First-principles data

| Compound | Symmetry | Case | Method | Result | expt. |
|---|---|---|---|---|---|
| Cu16Mg6Si7 | Fm-3m, cubic | gap: HSE06, wavelength: 365, period: 100, width: 30, height: 150 | Meep, on PBEsol | 365 nm extinction ratio as a wire-grid polarizer 28.6 dB; 365 nm transmittance as a wire-grid polarizer 71 % | - |
| Cu2CaO2 | I4_1/amd, tetragonal | - | r2SCAN+rVV10 | compression modulus 96 GPa | - |
| Ag2Mg3 | I4/mmm, tetragonal | - | r2SCAN+rVV10 | total magnetic moment per atom 0.00 μB per atom | - |
| Zr6Ag7F31 | R-3, rhombohedral | - | PBE0 | average volume per atom 12.8 Å³/atom | volume 12.61 Å³/atom (diffraction) |
| LuLiF4 | I4_1/a, tetragonal | - | r2SCAN0 | εs 7.2 | - |
| ZnBa2TeO6 | C2/m, monoclinic | - | HSE06 | calculated min. direct gap 3.85 eV | - |
| CuAlTe2 | I-42d | - | r2SCAN+rVV10 | lattice thermal conductivity along the most conductive direction at 300 K (BTE, r2SCAN) 11.06 W m⁻¹ K⁻¹ | - |
| BaLu2Te4 | Pnma | - | r2SCAN+rVV10 | total magnetic moment per atom 0.00 μB per atom | - |